formula & space group & theory & static dielectric constant & experimental value \\
\hline
Sr$_{3}$MgPtO$_{6}$ & R$\bar{3}$c & r2SCAN & 12 & - \\
Ba$_{3}$GeO & Pnma & r²SCAN and r²SCAN+rVV10 & 34 & - \\
α-Eu$_{2}$GeS$_{4}$ & - & r²SCAN and HSE06 & 11 & - \\
In$_{2}$AlCrO$_{6}$ & R3 & r²SCAN+U and HSE06 & 12 & - \\
ordered Mg$_{0.5}$Hg$_{0.5}$S & I$\bar{4}$2d & r2SCAN & 12 & - \\
Rb$_{4}$K$_{2}$Fe$_{2}$O$_{5}$ & C2/m & r²SCAN+U and HSE06 & 10 & - \\
Sr2Ca2Sb2S & I4/mmm & r²SCAN and r²SCAN+rVV10 & 26 & - \\
Ba$_{2}$Ca$_{2}$As$_{2}$O & I4/mmm & r²SCAN and r²SCAN+rVV10 & 20 & - \\
rock-salt potassium chloride & Fm$\bar{3}$m & r²SCAN and r²SCAN+rVV10 & 4 & static permittivity = 4.68 (face-centered cubic, at 1 MHz) \\
O1-CoO2 & P-3m1 & r²SCAN+U+rVV10 and HSE06 & 12 & - \\
platinum disulfide & R$\bar{3}$m & r²SCAN and r²SCAN+rVV10 & 10 & - \\
YSiS$_{3}$ & P2$_{1}$/c & r2SCAN & 16 & - \\
ordered AlSb$_{0.125}$As$_{0.875}$ & F$\bar{4}$3m & r2SCAN & 10 & - \\
TaSbO$_{5}$ & C2/c & r2SCAN & 22 & - \\
KSb2(PO4)(SO4)2 & P-1 & r2SCAN & 14 & - \\
K2Cd(N3)4 & C2/m & r2SCAN & 6 & - \\
ordered Mg$_{0.5}$Cd$_{0.5}$O & R3m & r2SCAN & 8 & - \\
BaMnF$_{5}$ & P2$_{1}$2$_{1}$2$_{1}$ & r²SCAN+U and HSE06 & 9 & - \\
Ba$_{2}$NBr & R$\bar{3}$m & r²SCAN and r²SCAN+rVV10 & 32 & - \\
OsSbSe & P2$_{1}$/c & r2SCAN & 25 & - \\
TaSeO$_{5}$ & P1 & r2SCAN & 14 & - \\
chromium arsenate & Imma & r²SCAN+U and HSE06 & 7 & - \\
GeAs2-type silicon diphosphide & - & r²SCAN and r²SCAN+rVV10 & 9 & SiP2 (orthorhombic layered, Pnma): static permittivity = 8.1 (film, along c, Hall carrier density versus top gate voltage) \\
Ca$_{2}$SnTe$_{3}$ & Immm & r²SCAN and r²SCAN+rVV10 & 47 & - \\